With DFT-PBE, we obtain for the (010) facet of Ta2O5 (ditantalum pentoxide) [Pmmn] (6.5 Å film) an E_vac − E_CBM of 3.58 eV. Experimentally, Ta2O5 (phase not stated) has an electron affinity of 3.3 eV.
Calculations on the (010) facet of LaLuO3 (lanthanum lutetium oxide) [P21/m] (7.5 Å film) with HSE06@PBE yield an E_vac − E_CBM of 1.17 eV.
Calculations on the (0001) surface of Y2O3 [R-3c] (15.2 Å film) with DFT-PBEsol yield an E_vac − E_CBM of 1.11 eV. In experiments on Y2O3 (Ia-3), the electron affinity is 1.84 eV.
Calculations on the (010) facet of ordered HgSe0.2Te0.8 [Cm] (6.8 Å film) with DFT-PBEsol yield an E_vac − E_CBM of 4.25 eV.
With DFT-PBEsol, we obtain for the (11-20) facet of cadmium magnesium sulfide (Cd2MgS3) [P3m1] (8.2 Å film) an E_vac − E_CBM of 4.08 eV.
With HSE06@PBE, we obtain for the (100) surface of HgMg2SeTe2 [Imm2] (6.7 Å film) an E_vac − E_CBM of 3.52 eV.
With DFT (LDA), we obtain for an isolated sheet of ordered Sb2S1.5Se1.5 [Pmn21] (1 layer) (remark: doubtful) an E_vac − E_CBM of 4.66 eV.
Calculations on the (110) surface of NaBS2 [P21/c] (8.5 Å film) with DFT-PBEsol yield an E_vac − E_CBM of 3.06 eV.
Calculations on an isolated sheet of MoSeTe with DFT-r2SCAN (remark: doubtful) yield an E_vac − E_CBM of 4.40 eV.
With DFT-PBE, we obtain for the (11-20) facet of indium aluminum nitride (InAl2N3) [P3m1] (9.8 Å film) an E_vac − E_CBM of 4.08 eV.
Calculations on the (110) facet of zircon-type hafnium(IV) silicate (4.7 Å film) with DFT-PBEsol yield an E_vac − E_CBM of 3.86 eV.
Calculations on an isolated sheet of ordered MoS0.5Se1.5 [P2/m] (2 layers) with vdW-DF-cx yield an E_vac − E_CBM of 4.36 eV.
With DFT-PBEsol, we obtain for the (110) facet of ordered Sc0.6In0.4N [I4/mmm] (4.5 Å film) an E_vac − E_CBM of 3.51 eV.
With HSE06@PBE, we obtain for the (001) facet of rutile germanium(IV) oxide [P42/mnm] (10.2 Å film) an E_vac − E_CBM of 6.30 eV.
Calculations on the (11-20) facet of InGaNAs [P3m1] (5.6 Å film) with DFT-PBEsol yield an E_vac − E_CBM of 4.69 eV.
Calculations on the (110) surface of zinc-blende GaP [F-43m] (5.8 Å film) with revPBE yield an E_vac − E_CBM of 4.82 eV. Experimentally, it has an electron affinity of 3.74 eV ((110) face, photoemission ionisation energy less the band gap).
Calculations on the (0001) facet of beta-trisilicon tetranitride (4.4 Å film) with DFT (LDA) yield an E_vac − E_CBM of 4.91 eV. Measurements on Si3N4 (amorphous) find an electron affinity of 2.1 eV.
Calculations on an isolated sheet of GeTiO3 with SCAN yield an E_vac − E_CBM of 4.04 eV.
With DFT-PBEsol, we obtain for the (11-20) facet of InGaPSb [P3m1] (4.2 Å film) an E_vac − E_CBM of 3.75 eV.
Calculations on the (11-20) facet of SnSi2Ge3 [P3m1] (8.1 Å film, hydrogen-capped) with DFT-r2SCAN yield an E_vac − E_CBM of 3.25 eV.
Calculations on the (11-20) facet of Cd2AsCl [R3m] (6.6 Å film) with DFT-PBEsol yield an E_vac − E_CBM of 4.01 eV.
Calculations on the (10-10) facet of cinnabar-type cadmium(II) telluride (9.1 Å film) with HSE06@PBE yield an E_vac − E_CBM of 4.05 eV. In experiments on CdTe (F-43m), the electron affinity is 4.28 eV (p-type).
With DFT (LDA), we obtain for the (110) facet of 3C-carborundum [F-43m] (7.7 Å film, hydrogen-capped) an E_vac − E_CBM of 3.31 eV.
With PBE+D3(BJ), we obtain for the (110) surface of stishovite (SiO2) [P42/mnm] (14.8 Å film) an E_vac − E_CBM of 4.27 eV. Experiment gives SiO2 (amorphous) an electron affinity of 0.9 eV (300 K, approximate).
With revPBE, we obtain for the (10-10) facet of ordered PbS0.75Se0.25 [R-3m] (4.9 Å film) an E_vac − E_CBM of 3.15 eV.
With PBE+D3, we obtain for an isolated sheet of Hg2SiO4 [Fddd] (1 layer) an E_vac − E_CBM of 3.82 eV.
With optB88-vdW, we obtain for the (11-20) facet of YAlO3 (yttrium monoaluminate) [R-3c] (7.9 Å film) an E_vac − E_CBM of 2.55 eV.
With DFT-PBE, we obtain for the (11-20) facet of ordered Ga0.6Al0.4Sb [R3m] (4.4 Å film) an E_vac − E_CBM of 3.83 eV.
Calculations on the (010) facet of silver thallium telluride (AgTlTe) [Pnma] (9.9 Å film) with DFT (LDA) (remark: doubtful: the cells may differ in a second way, such as a distortion that only some of them made, so their differences needn't come from the stated change) yield an E_vac − E_CBM of 3.86 eV.
Calculations on the (110) facet of MgO (magnesium monoxide) (10.5 Å film) with PBE+D3 yield an E_vac − E_CBM of 2.59 eV. In experiments on MgO (Fm-3m), the electron affinity is 1 eV.
Calculations on an isolated sheet of ordered InSe0.5S0.5 [R3m] (3 layers) with PBE0@PBE (remark: doubtful) yield an E_vac − E_CBM of 4.53 eV.
With DFT-r2SCAN, we obtain for the (11-20) facet of ordered Sc0.75Al0.25N [R-3m] (6.3 Å film) an E_vac − E_CBM of 2.32 eV.